Pb3Zn2Se5 (R3m, no. 160), +2% (0001) biaxial strain, out-of-plane dimension fixed; HSE06; calculated lowest direct bandgap 1.365 eV
Sc4SnN2S (P-6m2, no. 187); AM05; density of states within about 0.2 eV of the Fermi energy 0.344 states/eV per atom
InSbO4 (Cmcm, no. 63); HSE06; average volume per atom 15 Å³/atom
TiAgSn (F-43m, no. 216), with the lattice vectors of ScAgSn; r2SCAN; net magnetic moment μ 0.3 μB/atom
ordered Cd0.5Hg0.25Zn0.25Se0.75S0.25 (Pmm2, no. 25), (001) plane strained biaxially by +2.4%; r2SCAN; strain energy 4.429 meV per atom; mean biaxial stress (tension positive) 1.094 GPa
ZrSiC2 (P3m1), -2.4% biaxial strain in the (0001) plane; GW (G₀W₀@r2SCAN); calculated lowest direct bandgap 0.722 eV
LaAuZnGa2 (I-4m2, no. 119), with the lattice vectors of LaCuZnGa2; HSE06; calculated energy band gap 0.0 eV
CaMnSi2O6 (R-3); PBEsol; average volume per atom 12 Å³/atom [observed: CaMnSi2O6 (C2/c): volume = 11.65 Å³/atom (diffraction)]
PbP2O6 (C2/m, no. 12); HSEsol; calculated energy band gap 5.6 eV
ZrTaAlC (P-3m1, no. 164); PBEsol; B0 161 GPa
Ga2Al3N3As2 (Imm2); r2SCAN; density 4.629 g/cc; ⟨dNN⟩ 2.033 angstrom; lattice parameter a 3.480 angstrom; length of lattice vector b 17.32 angstrom; c lattice constant 4.907 angstrom; N-site bond length averaged over the 4 nearest neighbours 1.995 angstrom
KYSSe (R3m); PBEsol; C33 70.77 GPa; C44 27.16 GPa; Voigt-Reuss-Hill Poisson ratio ν_VRH 0.237; longitudinal acoustic velocity (polycrystalline average) 4.626 km/s; transverse wave speed cT in a polycrystalline solid 2.716 km/s; Debye temperature from elastic constants 300.8 K
AlB2-type YB2; r2SCAN; density of states within about 0.4 eV of the Fermi energy 0.298 states/eV per atom
ordered Sn1.5GeSi0.5N4 (R3m, no. 160); r2SCAN; frequency of the lowest Γ-point optical mode (negative values denote imaginary frequencies) 94.52 cm^-1; mean κ_lat (T = 300 K) 19.04 W/m-K; lattice thermal conductivity perpendicular to the c axis at 300 K 17.58 W/m-K; c-axis lattice thermal conductivity at 300 K 21.95 W/m-K; isotopically pure lattice thermal conductivity κ_pure at 300 K, averaged over x, y and z 19.74 W/m-K
AuLi4 (I4/mmm, no. 139); PET-MAD-S 1.6 (machine-learned potential); E_form -0.3 eV atom⁻¹
Ag2GaBO4 (I-4, no. 82); N12-SX (remark: doubtful); harmonic mean of the directional hole effective masses 2.860 mₑ
WSiGe (P3212, no. 153); r2SCAN; E_form 0.0 eV atom⁻¹
Ag3Al5 (P-6m2, no. 187); EAM (force field); frequency of the lowest Γ-point optical mode (negative values denote imaginary frequencies) 27.09 cm^-1
D019 WIr3 (P63/mmc); LDA (remark: doubtful: it includes the strain energy of another functional's geometry); E_form -0.4 eV atom⁻¹
MgCd3STe3 (Pm); HSE06; calculated energy band gap 1.3 eV
ordered Hf0.5Zr0.5Si (Amm2, no. 38); PBEsol; intrinsic resistivity at 300 K 12 micro-ohm cm
ordered NaSn0.5Ge0.5Te2 (Fmm2, no. 42); r2SCAN+D3(BJ) (remark: doubtful: it includes the strain energy of another functional's geometry); E_form -0.4 eV atom⁻¹
VNO2F6 (Cmmm, no. 65), pressure: 4 GPa; vdW-DF2; average volume per atom 11 Å³/atom
ordered Hg0.6Zn0.4S0.2Te0.8 (Cm, no. 8); PET-MAD-S 1.6 (machine-learned potential); average volume per atom 30 Å³/atom
HfPtPdCu (I-4m2), +1.6% biaxial strain in the (001) plane; r2SCAN (remark: without LO-TO splitting); highest-frequency Γ mode without LO–TO splitting 172 cm^-1
Cu2MnGeSe4 (I-42m); PBEsol+SOC; density of states within about 0.4 eV of the Fermi energy 0.172 states/eV per atom; maximum local spin moment 4.157 μ_B; largest single-atom μ_orb (magnitude) 0.016 μ_B
MgScPtRh (F-43m); HSE06; density of states within about 0.2 eV of the Fermi energy 0.254 states/eV per atom; average band velocity magnitude at EF 5.395 10⁵ m/s
SrNiZnAl2 (I4mm, no. 107); PET-OMat-S (machine-learned potential); frequency of the lowest Γ-point optical mode (negative values denote imaginary frequencies) 116.8 cm^-1
InGaTe (P3m1, no. 156), uniaxially strained by +2% along [0001]; HISS+SOC; average volume per atom 28 Å³/atom
Ba2SeH2 (I4/mmm, no. 139), (100) plane strained biaxially by +1%; r2SCAN+D3(BJ); strain energy 1.275 meV per atom; mean biaxial stress (tension positive) 0.844 GPa
Ge3P4 (P-43m, no. 215); MACE-MPA-0 (machine-learned potential); average volume per atom 21 Å³/atom
TiReS3Se (P3m1, no. 156); r2SCAN+D3(BJ)+SOC; net magnetic moment μ 0.1 μB/atom